Calculated properties

Measurements on unstrained LuPO4 (I41/amd) find an optical gap of 8.6 eV (host exciton creation energy). At the PBE0 level, LuPO$_{4}$ (lutetium(III) phosphate) (space group P6$_{2}$22, hexagonal) (on the lattice of CePO4) shows a calculated energy gap of 7.15 eV.

At the MACE-MPA-0 (machine-learned potential) level, Ge$_{2}$ZrTiO$_{6}$ (space group I4mm, tetragonal) shows a volume per atom of 14.2 Å³ per atom.

According to DFT-r2SCAN, Ba3ZrTi2O9 (space group P4/mmm) has an a-axis lattice constant of 4.084 Å, a cell length c of 12.15 Å, a crystal density of 6.085 g/cm3 and a mean nearest-neighbour (NN) spacing of 2.171 Å.

According to DFT-HSE06, vacancy-ordered double perovskite cesium hexabromostannate(IV) (space group Fm$\bar{3}$m, cubic) has a calculated energy gap of 2.37 eV.

At the PET-OMat-S (machine-learned potential) level, calcium lanthanum cadmium selenide (CaLa$_{4}$CdSe$_{8}$) (space group I$\bar{4}$, tetragonal) shows a volume per atom of 26.7 Å³ per atom.

Experiment gives unstrained BaTiO3 (Pm-3m) a band gap of 3.41 eV (thermal gap from high-temperature equilibrium conductivity (above 600 C), conductivity minimum vs PO2). At the DFT-PBEsol level, cubic BaTiO3 (space group Pm-3m) (-2% biaxial strain in the (001) plane) shows a calculated energy gap of 1.68 eV.

According to r2SCAN+D3(BJ), Al$_{8}$Te$_{2}$Se$_{3}$S$_{3}$ (space group Cm, monoclinic) (-2.25% biaxial strain in the (100) plane) has a longest Al bond length in the first coordination shell of 2.601 Å and an ε$_{zz}$ (z normal to the (100) plane) of 1.379 %.

According to PBE+D2, Ag (space group Fm-3m) has a density of states within about 0.2 eV of the Fermi energy of 0.270 states/eV per atom and a Fermi velocity averaged over the Fermi surface of 14.04 10⁵ m/s.

At the MACE-MPA-0 (machine-learned potential) level, L12-ordered AuNi$_{3}$ shows a min. optical phonon freq. at Γ (imag. as negative) of 121.8 cm⁻¹.

According to PBEsol+D3, GeC (space group P3m1) has a calculated minimum direct band gap of 3.194 eV.

At the PET-OMAD-S (machine-learned potential) level, Ga3InP3Sb (space group Pmm2) shows a K$_{0}$ of 67 GPa.

In the lab, unstrained SiO2 (phase not stated) shows a band gap of 9.0 eV (300 K). At the DFT-PBEsol level, SiO2 (space group Ima2) (+1.5% biaxial strain in the (100) plane) shows a calculated energy gap of 5.69 eV.

According to DFT-PBE, Cd$_{2}$SSe (space group Cm, monoclinic) (+3% shear strain between [100] and [010]) has a hole eff. mass (directional harmonic avg.) of 0.251 m_0, an E(ε) − E(0) of 1.108 meV per atom and a shear stress component of 0.424 GPa.

According to DFT-PBE, Cd$_{6}$SSe$_{5}$ (space group Cm, monoclinic) has an a-axis lattice constant of 16.05 Å, a b lattice parameter of 4.343 Å, a cell length c of 10.34 Å, a crystal density of 5.266 g/cm3, a mean nearest-neighbour (NN) spacing of 2.639 Å and a conventional unit cell angle β of 105.4 °.

At the DFT (LDA) level, Ga5AlP6 (space group P3m1) (-1% uniaxial strain along [1-100]) shows an average electron effective mass of 0.31 m_0.

At the DFT-PBEsol level, tantalum zirconium carbide (Ta$_{2}$ZrC$_{3}$) (space group Immm, orthorhombic) shows a ΔH$_{f}$ of -0.79 eV atom⁻¹.

At the DFT-PBE level, Tb$_{2}$Co$_{14}$Al$_{3}$ intermetallic (space group R$\bar{3}$m, rhombohedral) shows an a-axis lattice constant of 8.341 Å and a cell length c of 12.30 Å.

At the r2SCAN+rVV10 level, PbSb$_{2}$O$_{6}$ (lead metaantimonate) (space group R3, rhombohedral) shows a ΔH$_{f}$ of -1.33 eV atom⁻¹.

As measured, unstrained AuBr (P42/ncm) has a = 4.296, c = 12.146 Å (diffraction). As measured, unstrained AuBr (phase not stated) has a density of 7.9 g/cm³. At the PBE+D3(BJ) level, P-aurous bromide (-2% uniaxial strain along [100]) shows a cell length c of 12.41 Å, a crystal density of 8.455 g/cm3, a mean nearest-neighbour (NN) spacing of 2.487 Å, a shortest Br–neighbor distance in the first coordination shell of 2.487 Å, a longest Br bond length in the first coordination shell of 2.487 Å and a ⟨ε$_{⊥}$⟩ of 0.834 %.

At the DFT (LDA) level, strontium calcium hafnium oxide (Sr$_{2}$CaHf$_{3}$O$_{9}$) (space group P4/mmm, tetragonal) (at 4.5 GPa) (remark: doubtful) shows a hole eff. mass (directional harmonic avg.) of 1.206 m_0.

At the DFT-PBEsol level, Cr$_{4}$ZnSiC$_{2}$ (space group P$\bar{6}$m2, hexagonal) (+0.8% biaxial strain in the (0001) plane) shows an a-axis lattice constant of 2.845 Å, a cell length c of 12.11 Å, a crystal density of 6.368 g/cm3, a mean nearest-neighbour (NN) spacing of 2.099 Å, a shortest C–neighbor distance in the first coordination shell of 1.925 Å and a longest C bond length in the first coordination shell of 1.978 Å.

At the rev-vdW-DF2 level, gold tungsten sulfide (Au$_{2}$WS$_{4}$) (space group C2/m, monoclinic) shows a crystal density of 7.037 g/cm3, a mean nearest-neighbour (NN) spacing of 2.292 Å, an a-axis lattice constant of 9.127 Å, a b lattice parameter of 12.29 Å, a cell length c of 7.008 Å and a conventional unit cell angle β of 122.1 °.

According to PBE+D3(BJ), HgZn$_{2}$PSb (space group P4mm, tetragonal) (on the lattice of HgZn2PAs) (remark: doubtful) has a density of states within about 0.2 eV of the Fermi energy of 0.356 states/eV per atom.

In experiments on Sn (Fd-3m), the Debye temperature is 210 K (gray). In experiments on Sn (I41/amd), the Poisson's ratio is 0.33 (293 K, annealed), the longitudinal speed of sound is 3380 m/s (293 K) and the transverse speed of sound is 1600 m/s (polycrystal). In experiments on Sn (bct, I41/amd), the Vickers hardness is 5 kgf/mm², or 0.049 GPa (annealed). At the DFT-PBEsol level, α-elemental tin shows a Poisson's ratio (Voigt–Reuss–Hill average) of 0.276, a Vickers hardness H$_{V}$ from an empirical formula of 3.347 GPa, a v$_{L}$ (polycrystal) of 3.559 km s⁻¹, a polycrystalline transverse sound velocity of 1.981 km s⁻¹ and an elastic-constant Debye temperature T$_{D}$ of 201.0 K.